Computed values

At the vdW-DF3-opt1 level, Ca2CuGa3Al4 [P-4m2, No. 115] shows an average volume per atom of 18.9 A^3/atom. According to revTPSS, MgScAl6 [P4/mmm, No. 123] has an average volume per atom of 17.2 A^3/atom. According to PET-OMAD-S (machine-learned potential), Sr2InAg4Ga3 [P-4m2, No. 115] has an average volume per atom of 22.0 A^3/atom. According to r2SCAN, Cu4SnSb [P4mm, No. 99] has an average volume per atom of 15.9 A^3/atom. According to r2SCAN, KAgHgS2 [C2/m, No. 12] has an average volume per atom of 26.9 A^3/atom. At the r2SCAN+D3(BJ) level, C6F4S4 [P21/c, No. 14] shows an average volume per atom of 15.4 A^3/atom. At the LDA level, C18H4Cl4As4S4 [P-1] (at 0.5 GPa) shows an average volume per atom of 14.2 A^3/atom. At the mBEEF level, SiGe3 [P-4m2, No. 115] shows an average volume per atom of 21.8 A^3/atom. At the r2SCAN level, TaCoNi2 [Amm2, No. 38] (-1.5% biaxial strain in the (001) plane) shows an average volume per atom of 11.6 A^3/atom. At the rVV10 level, C10H6As4S4 [Fmmm] shows an average volume per atom of 16.3 A^3/atom. At the PET-OMat-S (machine-learned potential) level, Y2Ru3Li [R-3m, No. 166] shows an average volume per atom of 17.9 A^3/atom. According to r2SCAN, KBiTi2O6 [R3, No. 146] has an average volume per atom of 12.4 A^3/atom. According to PBEsol, BaCoC2O6 [R-3m, No. 166] has an average volume per atom of 11.9 A^3/atom. Experimentally, Zr (Im-3m) has a volume of 23.72 Å³/atom (diffraction). At the N12 level, fcc Zr shows an average volume per atom of 22.7 A^3/atom. At the BLYP level, Ca2Pt2Al [Immm, No. 71] (-0.75% uniaxial strain along [001]) shows an average volume per atom of 22.3 A^3/atom. According to r2SCAN, GdCoPb5 [P4/mmm, No. 123] (+1% biaxial strain in the (001) plane) has an average volume per atom of 26.8 A^3/atom. Measurements on Cl (Cmce) at ambient pressure find a volume of 28.35 Å³/atom (100 K, diffraction). According to rev-vdW-DF2, Cl [Cmce] (at 3 GPa) has an average volume per atom of 21.8 A^3/atom. In experiments on unstrained BaNiO3 (P63/mmc), the volume is 13.20 Å³/atom (diffraction). According to HSE06, 2H-BaNiO3 (-1% biaxial strain in the (0001) plane) has an average volume per atom of 13.0 A^3/atom. According to PET-OMat-S (machine-learned potential), Fe8Al [I4/mmm, No. 139] has an average volume per atom of 11.6 A^3/atom. At the OFR2 level, ScTiFe2C [P4/mmm, No. 123] shows an average volume per atom of 12.2 A^3/atom. According to PBEsol, Cs2AuH5 [I4mm, No. 107] (-3% biaxial strain in the (001) plane) has an average volume per atom of 21.5 A^3/atom. According to HSE06, Pd4Cu3Sn2 [C2/m, No. 12] has an average volume per atom of 15.1 A^3/atom. At the PBEsol level, PbSe2 [Fm-3m, No. 225] shows an average volume per atom of 28.3 A^3/atom. At the LDA level, CoPtSi4 [P4/mmm, No. 123] shows an average volume per atom of 13.9 A^3/atom.